DFT results

r2SCAN meta-GGA run on tetragonal Al4Ru5Ta (P4/mmm) finished: E_form = -0.7 eV/atom
r2SCAN meta-GGA run on monoclinic Pt3Ti2 (C2/m) finished: lowest zone-center optical phonon frequency (negative if imaginary) = 93.94 cm^-1
r²SCAN+D3(BJ) run on rhombohedral Al3As7B2Ga2 (R3m) finished: volume per atom = 20 A^3/atom
DFT (PBEsol) run on MgHfZrPd (P4mm) finished: direction-averaged ρλ = 13.59 10⁻¹⁶ Ω m², in-plane ρ0 × λ (⊥ c) = 12.69 10⁻¹⁶ Ω m², ρλ along the c-axis = 15.87 10⁻¹⁶ Ω m², ν_VRH = 0.292, polycrystalline longitudinal sound velocity = 4.245 km s⁻¹, vt (polycrystal) = 2.301 km s⁻¹
DFT (PBEsol) run on trigonal Cu9Li2Pd (P-3m1) finished: volume per atom = 12 A^3/atom
mTASK run on trigonal Al3AsBP3 (P3m1) finished: hole eff. mass (directional harmonic avg.) = 0.373 m0
evGW0@PBEsol run on MgZn3S4 (P-43m), -4.5% biaxial strain in the (001) plane, other dimensions held finished: computed VBM–CBM gap = 4.1 eV [experiment: Zn0.75Mg0.25S (alloy, P63mc): band gap = 3.95 eV (film, 300 K, optical transmission)]
EAM (force field) run on WMo2 (P-1), +3% biaxial strain in the (010) plane finished: E_strain = 40.73 meV per atom, ⟨σ∥⟩ (tension positive) = 13.26 GPa
HSE06 hybrid DFT run on tetragonal AuCuIn4 (P4/mmm), -0.5% biaxial strain parallel to (110) (remark: without LO-TO splitting) finished: ω_max(Γ) = 164 cm^-1
r2SCAN meta-GGA run on Ag2Se (Cmcm) finished: computed VBM–CBM gap = 0.0 eV [experiment: Ag2Se (P212121): band gap = 0.2 eV (polycrystal)]
MACE-MPA-0 (machine-learned potential) run on monoclinic Cd4SSeTe3Zn (Cm) (remark: without LO-TO splitting) finished: ω_max(Γ) = 244 cm^-1
r2SCAN meta-GGA run on orthorhombic Hf3ScTi2 (Amm2) finished: E_form = 0.0 eV/atom